Calculated properties

Experiment gives unstrained NiSi (Pnma) a volume of 12.10 Å³/atom (diffraction).
Task: estimate the r²SCAN+rVV10 result for orthorhombic nickel monosilicide (Pnma) (uniaxial strain ∥ [100]: -1%).
Answer: mean atomic volume 11.8 A^3/atom

Q: What does optB86b-vdW give for HgGeS (P3m1) ((0001)-plane biaxial strain: -2.4%)?
A: The E_strained − E_unstrained is 5.621 meV atom⁻¹ and the average in-plane stress (tensile positive) is -1.536 GPa.